Simulation summary

Crystal & Symmetry & System & Theory & Result & observed \\
\hline
Ni3Sn4 & C2/m & -0.5% uniaxial strain along [010] & GGA-PBE & cell volume per atom 18.3 Å3/atom & unstrained Ni3Sn4 (C2/m): volume 17.86 Å³/atom (diffraction) \\
HfZrN$_{2}$ (hafnium zirconium nitride) & P$\bar{1}$ & - & PET-MAD-S 1.6 (machine-learned potential) & total energy with respect to the P$\bar{6}$m2-ordered phase 2.569 meV per atom & - \\